First-principles data

1. SrRh3O6 (C2/m, #12): r2SCAN mean atomic volume 13.8 Å³ per atom
2. NaSnP (R3m, #160): HSE06+D3 mean atomic volume 24.0 Å³ per atom
3. KBiIrO6 (Imm2): r2SCAN mean atomic volume 15.8 Å³ per atom
4. Mg5PtV12O36 (P-1, #2), spin-unpolarized: r2SCAN mean atomic volume 11.3 Å³ per atom
5. Y4AuS2 (Cmcm, #63): r2SCAN mean atomic volume 24.2 Å³ per atom
6. Zr2Nb3AlGeSi2 (Pnma): r2SCAN mean atomic volume 17.3 Å³ per atom
7. La3ScNi3Pt (Pmm2, #25): r2SCAN mean atomic volume 22.0 Å³ per atom
8. U3GeSi4 (Amm2, #38): r2SCAN mean atomic volume 20.0 Å³ per atom
9. HfTi2TaNbC4N (Imm2, #44): r2SCAN mean atomic volume 10.9 Å³ per atom
10. YScGe2 (Amm2): r2SCAN+rVV10 mean atomic volume 20.8 Å³ per atom
11. Sr23MoSi7PO8 (Pm, #6): r2SCAN+rVV10 mean atomic volume 24.8 Å³ per atom
12. Pt4SiAs5Se2 (P21): r2SCAN mean atomic volume 18.3 Å³ per atom
13. Na7EuBe8SiO4(AsO4)7 (C2, #5): r2SCAN mean atomic volume 12.2 Å³ per atom
14. Y3Si4 (Cmcm): r2SCAN+rVV10 mean atomic volume 20.4 Å³ per atom
15. LiTi2B6 (C2/m, #12): PBEsol mean atomic volume 8.4 Å³ per atom
16. Hg3ZnS4 (I-42m, #121): HSE06 mean atomic volume 24.3 Å³ per atom
17. CuNb2O6 (Immm, #71): r2SCAN+U mean atomic volume 11.8 Å³ per atom; vs lab value: CuNb2O6 (Pbcn): volume = 11.26 Å³/atom (diffraction)
18. Co2MoAl (Fm-3m, #225): r2SCAN mean atomic volume 12.6 Å³ per atom
19. NaLiCdGeO4 (Pc, #7): r2SCAN mean atomic volume 13.0 Å³ per atom
20. BiBO3 (R-3, #148): r2SCAN mean atomic volume 18.7 Å³ per atom; vs lab value: BiBO3 (P21/c): volume = 13.07 Å³/atom (diffraction)
21. Mg9PtAu6 (Pm-3m, #221): r2SCAN mean atomic volume 17.6 Å³ per atom
22. CdS2O6F2 (P-3, #147): r2SCAN+D4 mean atomic volume 14.5 Å³ per atom
23. LiZnInS3 (R3m, #160): r2SCAN mean atomic volume 19.2 Å³ per atom
24. Ca3LaAsSe3 (I-43m, #217): r2SCAN+rVV10 mean atomic volume 26.9 Å³ per atom